With PET-OMat-S (machine-learned potential), we obtain for a (010)-oriented surface of monoclinic Pt3Si (film thickness 7.8 Å) a specific surface energy of 1.5 J m⁻². With r2SCAN meta-GGA, we obtain for orthorhombic Sr8BiSb3O2 (#38) an average electron effective mass of 0.24 m0. With DFT (PBEsol), we obtain for a (110)-oriented surface of monoclinic Pd8AgGa2 (#12) (film thickness 7.6 Å) an electronic DOS in a window of about ±0.2 eV centered on the Fermi energy of 0.537 states/eV per atom. With DFT (PBEsol), we obtain for a neutral Sb-on-Al antisite defect in orthorhombic Ga3AlPSb3 (#25) (32-atom supercell) an average outward displacement of the defect's nearest neighbors of 0.208 Å and a largest displacement magnitude among host-lattice atoms of 0.445 Å. With HSE12s, we obtain for a (11-20)-oriented surface of rhombohedral FePt2Au (#166) (film thickness 5.5 Å) a theoretical band gap of 0.0 eV. Calculations on hexagonal Zr3Ir2RhIn3 (#189) with DFT (PBEsol) (remark: doubtful: the average over energy may be far from the value at the Fermi level itself, and can even change the other way) yield an electronic DOS in a window of about ±0.4 eV centered on the Fermi energy of 0.537 states/eV per atom. Calculations on monoclinic BaSr5Pd4Cd4 (#5) with DFT (PBEsol) (remark: doubtful: it relaxed to a cell whose proportions differ from the given one's by over 8%) yield an electronic DOS in a window of about ±0.4 eV centered on the Fermi energy of 0.492 states/eV per atom and an energy relative to the composition-weighted average of Ba3Pd2Cd2 and Sr3Pd2Cd2 in their Immm forms of 1.742 meV/atom. With HSE06 hybrid DFT, we obtain for a (001)-oriented surface of monoclinic ScSbO4 (#14) (film thickness 5.3 Å) a theoretical band gap of 4.0 eV. Calculations on a neutral Na-on-Hg antisite defect in cubic NaBaHgBi (#216) (32-atom supercell) with AM05 yield a theoretical energy separation between the highest filled and lowest empty states of 0.000 eV. Calculations on cubic TiSb (#198) with r2SCAN meta-GGA yield an E_form of -0.5 eV/atom. Experiment gives TiSb (P63/mmc) a formation enthalpy of -127 kJ/mol, or -0.656 eV per atom (give or take 0.025, at 298 K, by direct synthesis calorimetry). Calculations on a sheet of trigonal Ag2TeI6 (#162) (2 layers thick) with PBEsol+D3(BJ) yield a conduction band minimum below the vacuum level of 4.4 eV. With PET-OMat-S (machine-learned potential), we obtain for rhombohedral ordered YP0.8Sb0.2 (#166) a second-order elastic constant C44 of 63.18 GPa, a Poisson's ratio (Hill) of 0.238, an aggregate compressional wave velocity V_P of 5.449 km s⁻¹, a polycrystalline transverse sound velocity of 3.195 km s⁻¹ and a Debye temperature (elastic) of 365.5 K. With HSE12, we obtain for cubic Pd7Te (#225) an electronic DOS in a window of about ±0.4 eV centered on the Fermi energy of 0.772 states/eV per atom. With HSE06 hybrid DFT, we obtain for a (100)-oriented surface of orthorhombic AgPSe (#62) (film thickness 6.1 Å) a WF of 4.7 eV. Calculations on a neutral O interstitial in cubic Ra2ScPtO6 (#225) (40-atom supercell) with HSE06 hybrid DFT yield an electronic DOS in a window of about ±0.4 eV centered on the Fermi energy of 0.394 states/eV per atom. Calculations on a neutral missing N atom (next to 6 Nb) in orthorhombic Nb5WC2N4 (#44) (24-atom supercell) with HSE06 hybrid DFT yield an electronic DOS in a window of about ±0.4 eV centered on the Fermi energy of 0.226 states/eV per atom. With r2SCAN meta-GGA, we obtain for a neutral Bi-on-La antisite defect (site 2 of 2) in rhombohedral La2BiFeO6 (#146) (30-atom simulation cell, with respect to the elemental phases) an E_form of 5.9 eV. Calculations on a (11-20)-oriented surface of trigonal MgBe2P2 (#164) (film thickness 7.3 Å) with HSEsol yield a theoretical band gap of 1.9 eV. Calculations on Au substituting for Pt in TiPtSi (P63mc) (1 in 12) with vdW-DF2 yield an electronic DOS in a window of about ±0.4 eV centered on the Fermi energy of 0.596 states/eV per atom. Calculations on monoclinic Cu4Al4S4Te3Se (#6) with HSE06 hybrid DFT yield an average bond length from Te to its 4 closest atoms of 2.611 Å and an average bond length from Se to its 4 closest atoms of 2.370 Å. With HSE06 hybrid DFT, we obtain for a Pd-for-Mn substitution in rhombohedral MnGa4 (#166) (sublattice concentration 1/6) an electronic DOS in a window of about ±0.4 eV centered on the Fermi energy of 0.279 states/eV per atom, a spin polarization P close to the Fermi level of 22.71 %, a total spin moment per cell of 2.049 μ_B and a maximum local spin moment of 2.813 μ_B. With r2SCAN+SOC, we obtain for the (100) surface of Pd5Sn (C2/m) (16.5 Å film) a theoretical band gap of 0.0 eV. Calculations on a (11-20)-oriented surface of rhombohedral Pb2CGe (#160) (film thickness 4.0 Å) with PBEsol+D3(BJ) yield a valence band maximum below the vacuum level of 4.5 eV. Calculations on the (10-10) surface of Mg2Pd3Sb (P-3m1) (7.8 Å film) with DFT (PBEsol) yield a specific surface energy of 1.2 J m⁻². Calculations on an In-for-Ge substitution in α-GeTe (#160) (sublattice concentration 1/27) with r2SCAN+SOC (remark: doubtful: it includes the strain energy of another functional's geometry) yield a ΔE_sub of -0.6 eV. Calculations on a (100)-oriented surface of monoclinic AgIBr2 (#12) (film thickness 7.4 Å) with HSE06 hybrid DFT yield a valence band maximum below the vacuum level of 6.4 eV. With r2SCAN meta-GGA, we obtain for a (11-20)-oriented surface of trigonal AuCu3Sn2Bi2 (#156) (film thickness 6.4 Å) a theoretical band gap of 0.0 eV. With SevenNet-0 (machine-learned potential), we obtain for Sr4Ni4Sn2SiGe5 (Cm) an isotropic shear modulus μ (Hill approximation) of 18.79 GPa, a Young's modulus E in the Hill approximation of 51.53 GPa, a Γ-point frequency of the computational cell's topmost phonon branch of 294.4 cm-1, an energy relative to the composition-weighted average of Sr2Ni2SnSi3 and Sr2Ni2SnGe3 in their Cm forms of 8.103 meV/atom, a Poisson's ratio (Hill) of 0.371 and an aggregate compressional wave velocity V_P of 3.930 km s⁻¹. Calculations on tetragonal MnAuZn6 (#123) with r2SCAN meta-GGA yield an electronic DOS in a window of about ±0.4 eV centered on the Fermi energy of 0.288 states/eV per atom, a spin polarization P close to the Fermi level of -22.39 % and a maximum local spin moment of 3.497 μ_B. Calculations on RbO8 (P4/mmm) with r2SCAN meta-GGA yield an electronic DOS in a window of about ±0.4 eV centered on the Fermi energy of 0.400 states/eV per atom. With HSEsol, we obtain for a (001)-oriented surface of monoclinic Au3InGaSb (#11) (film thickness 8.1 Å) (remark: doubtful: the k-mesh, or the interpolation on it, may be too coarse) a WF of 4.4 eV. With HSE06 hybrid DFT, we obtain for a (001)-oriented surface of tetragonal Ta4Mo (#139) (film thickness 8.2 Å) a WF of 3.9 eV.